Simulation summary

Q: What does PET-OMat-S (machine-learned potential) give for Cr2GdKO6 (space group P4/mmm) (-3% (001) biaxial strain)?
A: The energy relative to the unstrained cell is 15.47 meV/atom and the mean in-plane stress, positive in tension is -7.543 GPa.

Experiment gives unstrained SiC (4H, P63mc) an electron mass of 0.36 m_e (conductivity).
Q: What does GFN1-xTB (tight binding) give for 4H-SiC (space group P63mc) (-1.5% biaxial strain in the (10-10) plane)?
A: The mean electron effective mass is 0.54 m_e.

Q: What does PET-MAD-S 1.6+D3(BJ) (machine-learned potential) give for ordered Sc0.5Al0.5N (space group R-3m)?
A: The lowest optical phonon at the zone centre (negative if imaginary) is 248.6 cm⁻¹.

Q: What does r²SCAN give for Zr2HfN3 (space group I4/mmm) (remark: doubtful: it includes the strain energy of another functional's geometry)?
A: The formation energy is -1.99 eV/atom.

Q: What does GGA-PBEsol give for Ni6PtFe (space group P4/mmm)?
A: The lattice constant a is 3.550 Å, the lattice constant c is 7.074 Å, the density is 11.23 g/cm³ and the mean distance to the nearest neighbour is 2.467 Å.

Q: What does GGA-PBE give for Al5Ga2P2As5 (space group R3m) (ε_[1-100] = -4.5%, uniaxial)?
A: The mean electron effective mass is 0.41 m_e.

Q: What does SCAN give for Mg2GeSiO6 (space group R3)?
A: The computed smallest direct gap is 5.477 eV.

In the lab, AlGaO3 (alloy, R-3c) shows a band gap of 6.45 eV (film, XPS energy-loss onset).
Task: estimate the GW (G0W0@PBE) result for AlGaO3 (space group R3c).
Answer: computed smallest direct gap 5.811 eV

Q: What does MACE-MPA-0 (machine-learned potential) give for NbO2 (space group Pbca) (-1% (001) biaxial strain)?
A: The energy relative to the unstrained cell is 2.320 meV/atom and the mean in-plane stress, positive in tension is -3.193 GPa.

Task: estimate the GGA-PBEsol result for WTiBa2O6 (space group P4/mmm).
Answer: density of states within about 0.2 eV of the Fermi level 0.278 states/eV per atom

Q: What does PET-OMAD-S (machine-learned potential) give for Sc2GaN3 (space group P3m1)?
A: The formation energy is -1.31 eV/atom.

Task: estimate the PET-OMAD-S (machine-learned potential) result for PbGe3 (space group R3m).
Answer: shear modulus (Hill average) 18.64 GPa, Young's modulus (Hill average) 49.45 GPa, elastic constant C11 74.44 GPa, elastic constant C12 34.20 GPa, elastic constant C13 31.42 GPa and elastic constant C33 85.50 GPa

Q: What does CHGNet 0.3.0 (machine-learned potential) give for Al4Ni3Co (space group R-3m) (+1.5% (0001) biaxial strain)?
A: The volume is 12.1 Å³/atom.

Task: estimate the GGA-PBEsol result for InScY2N4 (space group P2/m) (-1.6% (001) biaxial strain).
Answer: lattice constant a 5.652 Å, lattice constant b 3.291 Å, lattice constant c 5.851 Å, density 6.391 g/cm³, mean distance to the nearest neighbour 2.310 Å and shortest distance from N to its first shell of neighbours 2.283 Å

When KI (Fm-3m) at ambient pressure is measured, the volume is 43.78 Å³/atom (diffraction).
Q: What does r²SCAN give for rocksalt KI (under 4 GPa pressure)?
A: The volume is 36.6 Å³/atom.

Task: estimate the GGA-PBEsol result for CdAl2Se2Te2 (space group P1).
Answer: formation energy -0.54 eV/atom

Q: What does GGA-PBE give for Ru3Mo (space group P63/mmc)?
A: The volume is 14.2 Å³/atom.

Task: estimate the PET-OMAD-S (machine-learned potential) result for Sn4Ag2HfCa (space group P4/mmm).
Answer: volume 21.7 Å³/atom

Q: What does PBE+D3(BJ) give for K (space group Fm-3m) (remark: doubtful: the k-mesh, or the interpolation on it, may be too coarse)?
A: The density of states within about 0.2 eV of the Fermi level is 0.762 states/eV per atom and the mean Fermi velocity is 8.051 10⁵ m/s.

Q: What does GGA-PBE give for MoSeO6 (space group Pmn21) (on the lattice of MoTeO6) (remark: doubtful)?
A: The density of states within about 0.4 eV of the Fermi level is 0.346 states/eV per atom.

Task: estimate the LAK result for ScGaN2 (space group P3m1) (+2% biaxial strain in the (11-20) plane).
Answer: energy relative to the unstrained cell 8.735 meV/atom and mean in-plane stress, positive in tension 5.345 GPa

Task: estimate the r²SCAN result for Ti2CaO5 (space group Pmmn) (under 5 GPa pressure).
Answer: computed band gap 3.39 eV

Q: What does PW91 give for Al2PtRh (space group P4/mmm) (-1.5% (001) biaxial strain)?
A: The volume is 14.0 Å³/atom.

In experiments on SiO2 (P41212), the bulk modulus is 16.4 GPa (α-cristobalite, 298 K, adiabatic, Voigt-Reuss-Hill average).
Q: What does rigid-ion Morse (force field) give for α-cristobalite SiO2 (space group P41212)?
A: The bulk modulus is 17 GPa.